First-principles data

Within PET-MAD-S 1.6 (machine-learned potential), Ga₂Al₂AsSb₃ (P3m1) ((112̄0) biaxial strain, ε = +2%) is found to have a V/N of 28.5 Å³/atom. Within HSE06, SrCu2Te2 (I4/mmm) (+1.2% uniaxial strain along [100]) is found to have a lowest zone-center optical phonon frequency (negative if imaginary) of 42.47 cm⁻¹. ScAl₅N₆ (P31m) was studied in PET-OMAD-S+D3(BJ) (machine-learned potential) (remark: without LO-TO splitting), where its highest-frequency Γ mode without LO–TO splitting equals 762 cm⁻¹. CaCdOS (P6₃mc) (fixed CaCdOSe cell) was studied in PBEsol, where its lowest zone-center optical phonon frequency (negative if imaginary) equals 45.38 cm⁻¹, its one-third of the trace of the high-frequency dielectric tensor equals 5.129, its isotropically averaged refractive index n(λ → ∞) equals 2.265 and its birefringence (ne − no) equals -0.090. Within optB86b-vdW, SrMg₂In₂ (I4/mmm) is found to have a density of states N(E) averaged over approximately EF ± 0.2 eV of 0.451 states/eV per atom. Ba₂CuZnGe₂ (P6̄m2) was studied in HSE06, where its density of states N(E) averaged over approximately EF ± 0.2 eV equals 0.303 states/eV per atom. GaAl₃N₂P₂ (P3m1) ((0001) biaxial strain, ε = +1.5%) was studied in vdW-DF2, where its lowest zone-center optical phonon frequency (negative if imaginary) equals 90.57 cm⁻¹. NbTiSi₂ (Amm2) was studied in r2SCAN, where its density of states N(E) averaged over approximately EF ± 0.2 eV equals 0.564 states/eV per atom, its mean Fermi speed equals 3.942 10⁵ m/s, its intraband plasma frequency ωp (isotropic average) equals 4.304 eV and its orientation-averaged ρλ product equals 12.47 10⁻¹⁶ Ω m². Within SevenNet-l3i5 (machine-learned potential), Ge2As2O (Cmc21) is found to have an enthalpy of formation of -0.35 eV atom⁻¹. Na₂HgO₂ (I4/mmm) was studied in PBEsol, where its computed band-gap energy equals 1.74 eV. Within PBEsol, Eu4PtPd (C2/m) is found to have a net spin moment of 4.69 Bohr magnetons per atom. Within PBEsol, VRhGe (F4̄3m) is found to have a hole conductivity effective mass (directional harmonic mean) of 0.451 m_0, a G_VRH of 62.39 GPa, a modulus of elasticity (Hill average) of 168.6 GPa, an elastic stiffness constant C11 of 247.9 GPa and an elastic stiffness constant C12 of 158.4 GPa. Within mTASK, In₂Al₂Sb₃As (P4̄m2) is found to have a hole conductivity effective mass (directional harmonic mean) of 0.179 m_0. Within TPSSh, scheelite-type lutetium orthovanadate ((110) biaxial strain, ε = -1.2%) is found to have a computed min. direct gap of 3.503 eV. As measured, unstrained LuVO4 (I41/amd) has a band gap of 3.8 eV (single crystal). Within PBEsol+SOC, VZn₂ (P6/mmm) (fixed VCu₂ cell) is found to have a net spin moment of 0.40 Bohr magnetons per atom. D022 TaNi₃ (I4/mmm) ((001) biaxial strain, ε = -2.4%) was studied in WC, where its density of states N(E) averaged over approximately EF ± 0.2 eV equals 0.368 states/eV per atom and its mean Fermi speed equals 4.436 10⁵ m/s. Ta₃AsP₂ (Fdd2) was studied in GAM, where its enthalpy of formation equals -0.46 eV atom⁻¹. Within DSH, MgZnO2 (P-4m2) (at 1.5 GPa) is found to have a computed min. direct gap of 5.142 eV. In the lab, MgZnO2 (alloy, P63mc) shows a band gap of 4.5 eV (film). Within PBEsol, Ti2MoNi (P4/mmm) is found to have a lowest zone-center optical phonon frequency (negative if imaginary) of 115.8 cm⁻¹. Sn₅Se₃Te₂ (C2/m) was studied in r2SCAN, where its computed band-gap energy equals 0.00 eV. Within PBEsol, La₂TaNb₃Ru₄ (C222) is found to have a V/N of 20.3 Å³/atom. CaYRu₂Si₂ (P4mm) was studied in PBEsol, where its V/N equals 19.1 Å³/atom. Within r2SCAN, CaAcGaO4 (I4mm) (on the lattice of SrAcGaO4) is found to have a static dielectric constant ε0 of 54.2. Within PBEsol, K₂RbBiF₆ (R3) is found to have a Debye temperature from elastic wave velocities of 193.8 K.